Benchmark for C4H4N2OS (P21/c)

Volume
- calculated, r²SCAN+rVV10: 10.54 Å³/atom
- lab: 10.84 Å³/atom (100 K, diffraction)